{"compound": "K₄CdP₂", "space_group": "R3̄m", "system": "neutral K-site vacancy (9-fold site), 28-atom cell", "method": "r2SCAN meta-GGA", "net spin magnetic moment per cell [μ_B]": 1, "maximum atom-resolved spin moment [μ_B]": 0.087}
{"compound": "body-centered cubic Au(111) surface", "system": "4.8 Å film", "method": "PBE+D3(BJ)", "remark": "doubtful", "mean density of states in a window of roughly ±0.2 eV centred on E_F [states/eV per atom]": 0.218}
{"compound": "wurtzite InSb(112̄0) surface", "system": "4.7 Å film", "method": "DFT (PBE)", "electron affinity (EA) [eV]": 3.6, "measured": "InSb (F-43m): electron affinity 4.57 eV"}
{"compound": "Sb₂S₂Te", "space_group": "Cm", "method": "PBE+D3(BJ)", "conduction-band effective mass [mₑ]": 0.30}
{"compound": "In₃GaSe₂S₂", "space_group": "Pm", "method": "PBE+D3", "remark": "doubtful: it includes the strain energy of another functional's geometry", "formation energy per atom [eV per atom]": -0.6}
{"compound": "HfMoSe3Te", "space_group": "P3m1", "system": "neutral Mo vacancy, 24-atom cell, from the pure elements", "method": "rev-vdW-DF2", "defect formation enthalpy ΔH_f [eV]": 4.8}
{"compound": "Cd₂Zn₆S₇Se", "space_group": "P3m1", "system": "neutral Cd-site vacancy (next to 3 S and 1 Se), 48-atom cell", "method": "DFT (PBEsol)", "remark": "doubtful: the moment doesn't fit the electron count, so bands are partly filled on this k-mesh", "net spin magnetic moment per cell [μ_B]": 0.737, "maximum atom-resolved spin moment [μ_B]": 0.062}
{"compound": "BAs", "space_group": "P6₃/mmc", "system": "atomically thin sheet, 4 layers", "method": "rev-vdW-DF2", "calculated bandgap energy [eV]": 0.0, "measured": "bulk BAs (zincblende, F-43m): band gap 1.82 eV"}
{"compound": "SiGeCO₆", "space_group": "P2", "method": "revPBE", "remark": "doubtful: it includes the strain energy of another functional's geometry", "formation energy per atom [eV per atom]": -1.5}
{"compound": "In3Ga2AlP6", "space_group": "P3m1", "system": "Si substituting for Ga (site 1 of 2), 1 in 6", "method": "MACE-MPA-0+D3(BJ) (machine-learned potential)", "substitutional energy [eV]": 0.9}
{"compound": "MnP-type PdGe", "space_group": "Pnma", "system": "(010) surface, 5.3 Å film", "method": "PET-MAD-S 1.6 (machine-learned potential)", "surface energy [J/m^2]": 1.2}
{"compound": "ScAlO₃", "space_group": "R3c", "method": "HSE06 hybrid DFT", "calculated largest eigenvalue gap in the neighborhood of the Fermi level [eV]": 6.611, "calculated energy gap between occupied and unoccupied states [eV]": 6.611}
{"compound": "Co₃NiSi₈", "space_group": "I4/mmm", "system": "neutral Si on the Co site (site 2 of 2), 24-atom cell, from the pure elements", "method": "DFT-LDA", "remark": "doubtful: it includes the strain energy of another functional's geometry", "defect formation enthalpy ΔH_f [eV]": 2.7}
{"compound": "HfSnSi₂O₈", "space_group": "Fmm2", "method": "r2SCAN meta-GGA", "remark": "doubtful", "hole effective mass (harmonic mean over directions) [mₑ]": 2.401}
{"compound": "MoSeTe", "space_group": "P3̄m1", "system": "Bi-on-Se substitution, 1 in 8", "method": "PBE+D3(BJ)", "lattice parameter along the a axis [Å]": 3.398, "unit-cell parameter c [Å]": 13.29, "average of the 3 shortest interatomic distances from the doping site [Å]": 2.836, "relative variation of the volume per atom [%]": 1.206}
{"compound": "NiO", "space_group": "Fm-3m", "system": "(110) surface, 7.4 Å film", "method": "DFT (PBE)", "remark": "not the ground state; doubtful", "work function φ [eV]": 4.6, "measured": "NiO (Fm-3m): work function 6.3 eV (photoemission spectroscopy)"}
{"compound": "BaCaTi2O6", "space_group": "Cm", "method": "rigid-ion Morse (force field)", "remark": "doubtful", "mean atomic volume [Å3/atom]": 12}
{"compound": "Ba2Cu2PSb", "space_group": "P-6m2", "system": "Sn substituting for Sb, 1 in 4", "method": "DFT (PBEsol)", "lattice parameter along the a axis [Å]": 4.351, "unit-cell parameter c [Å]": 9.416, "average of the 3 shortest interatomic distances from the doping site [Å]": 2.516, "relative variation of the volume per atom [%]": 0.477}
{"compound": "InGa₃TeSe₃", "space_group": "P3m1", "system": "neutral Ga-site vacancy (next to 1 Ga and 3 Se), under -0.75% of biaxial strain in the (0001) plane (on the ordered crystal's own axes), 32-atom cell, from the pure elements", "method": "r2SCAN+D4", "remark": "doubtful: it includes the strain energy of another functional's geometry", "defect formation enthalpy ΔH_f [eV]": 1.6}
{"compound": "FeCoNi", "space_group": "P3m1", "system": "(11-20) surface, 10.0 Å film", "method": "EAM (force field)", "surface energy [J/m^2]": 1.7}
{"compound": "MgO", "space_group": "Fm3̄m", "system": "neutral Mg-site vacancy, 54-atom cell", "method": "r2SCAN+rVV10", "average outward movement of the atoms coordinating the defect site [Å]": 0.104, "largest atomic shift in the host crystal [Å]": 0.104}
{"compound": "NbAs2", "space_group": "C2/m", "method": "DFT (PBEsol)", "mean atomic volume [Å3/atom]": 18, "measured": "volume 18.01 Å³/atom (295 K, diffraction)"}
{"compound": "MgV2O6", "space_group": "C2/m", "system": "(110) surface, 13.0 Å film", "method": "DFT (PBE)", "electron affinity (EA) [eV]": 5.2}
{"compound": "NiCuAl₂(010) surface", "space_group": "Cm", "system": "8.7 Å film", "method": "DFT (PBE)", "mean density of states in a window of roughly ±0.2 eV centred on E_F [states/eV per atom]": 0.406}